DFT results

* Zr₂Ni₂In (space group P4/mbm, tetragonal): r2SCAN bulk elastic modulus 139 GPa
* BaLu2ThO6 (space group Pmn21): HSE06 calculated bandgap energy 5.81 eV
* TiCrP (space group Pnma, orthorhombic), non-spin-polarized: r2SCAN bulk elastic modulus 212 GPa
* AgBiMn₂O₆ (space group Imma, orthorhombic): PBE magnetic moment 0.00 Bohr magnetons per atom
* HgZnSiTe4 (space group I-4): HSE06 calculated bandgap energy 1.42 eV
* K₂BiBr₆ (space group P2₁/c, monoclinic): HSE06 calculated bandgap energy 0.00 eV
* cubic antiperovskite Ca₃SbN: r²SCAN+rVV10 density 3.77 g cm⁻³, decomposition energy (negative if stable) -136 meV atom⁻¹, cohesive energy (E_coh) 4.18 eV/atom
* Li5InTe4 (space group I-4): HSEsol ΔE_f -0.93 eV/atom
* TlPaF₆ (space group R-3m, rhombohedral): HSE06 calculated minimum vertical gap between the valence and conduction bands 5.49 eV, density 5.47 g cm⁻³
* LiAgCu₂Se₂ (space group P4/nmm, tetragonal): PBEsol density 6.83 g cm⁻³, DOS(E_F) 0.05 per eV per atom
* SrCaSiO4 (space group Pnma): r2SCAN mean atomic volume 13.0 Å^3/atom [experiment: SrCaSiO4 (Pna21): volume = 13.21 Å³/atom (diffraction)]
* TlAgS (space group C2/m): optB86b-vdW ΔE_f -0.20 eV/atom [experiment: TlAgS (phase not stated): formation enthalpy = -73.3 kJ/mol, or -0.253 eV/atom (298 K, EMF)]
* CaAl₂C₂ (space group P-3m1, trigonal): PBE density 2.99 g cm⁻³, decomposition energy (negative if stable) -18 meV atom⁻¹, cohesive energy (E_coh) 5.12 eV/atom
* Rb₃AlO₃ (space group C2/m, monoclinic): r²SCAN+rVV10 density 4.13 g cm⁻³, decomposition energy (negative if stable) -62 meV atom⁻¹, cohesive energy (E_coh) 4.28 eV/atom
* VAu4 (space group I4/m): PBE ΔE_f -0.02 eV/atom
* Li₂AgGeO₄ (space group P4/nmm, tetragonal): HSE06 HSE06 band gap 1.16 eV
* LaRu4Si4 (space group P42/n): the learned potential PET-MAD, at its own relaxed structure and not DFT's MLIP-relaxed volume 16.48 Å^3/atom, formation energy calculated with a machine-learned force field (MLFF) -0.692 eV/atom, ΔE above competing phases (ML potential) 120 meV atom⁻¹
* GaTaF₆ (space group Fm-3m, cubic): PBE0 mean atomic volume 23.9 Å^3/atom
* Li₃InBr₆ (space group C2/m, monoclinic): HSE06 calculated minimum vertical gap between the valence and conduction bands 3.63 eV
* MnO(SeO₃) (space group P2₁/m, monoclinic): r²SCAN+rVV10 maximum local magnetic moment 2.36 μ_B, magnetization 0.00 T, energetic preference for ferromagnetism over the lowest-lying alternative ordering -15 meV per magnetic atom [experiment: MnO(SeO3) (β, ZnSO4 type, Pnma): ordered moment = 4.95 μB (for Mn, 5 K, neutron diffraction)]
* KNb₄O₆ (space group P4/mmm, tetragonal): r2SCAN mean atomic volume 12.9 Å^3/atom [experiment: volume = 12.86 Å³/atom (diffraction)]
* SbSiI7 (space group P63): r²SCAN+rVV10 density 4.46 g cm⁻³, decomposition energy (negative if stable) 22 meV atom⁻¹, cohesive energy (E_coh) 2.34 eV/atom
* Cs3PtO3I (space group P63/m): r2SCAN magnetic moment 0.00 Bohr magnetons per atom
* PdBr₂Cl (space group Immm, orthorhombic): r²SCAN+rVV10 magnetic moment 0.00 Bohr magnetons per atom
* vacancy-ordered double perovskite cesium hexachlorostannate: PBE density 3.19 g cm⁻³, decomposition energy (negative if stable) -129 meV atom⁻¹, cohesive energy (E_coh) 3.03 eV/atom
* Cs₅At₄Cl (space group P4/mmm, tetragonal), element: Cl: r²SCAN+rVV10, harmonic lowest optical phonon frequency ω_opt(Γ) in r2SCAN (< 0 if imaginary) 12 1/cm, highest optical phonon frequency at the Gamma point calculated with r2SCAN without LO/TO splitting 117 1/cm, DFT (r2SCAN) frequency of the lowest-lying period-doubling lattice mode (imaginary taken as negative) 5 1/cm, largest imaginary phonon frequency (r2SCAN, given as negative, 0 if none) 0 1/cm, highest lattice vibrational frequency from the r2SCAN meta-GGA 128 1/cm, centre of gravity of the r²SCAN vibrational density of states 51 1/cm
* ScW₂Re₂B₅ (space group Cmcm, orthorhombic): r2SCAN bulk elastic modulus 318 GPa
* Li₂NbVO₄ (space group P6₃/mmc, hexagonal): r2SCAN (remark: the magnetic order is undecided) magnetic moment 0.00 Bohr magnetons per atom
* Cr₅MnB₄ (space group P4/m, tetragonal): PBE ΔE_f -0.44 eV/atom
* BeGeF4 (space group C2221): HSE06+D3 mean atomic volume 14.3 Å^3/atom
* RbFe₂Cl₂F₅ (space group P2₁/m, monoclinic): r²SCAN+rVV10 shear modulus μ 11 GPa, Young's modulus E 27 GPa
* rubidium niobate (space group I-43m, cubic): r²SCAN+rVV10 shear modulus μ 45 GPa, Young's modulus E 118 GPa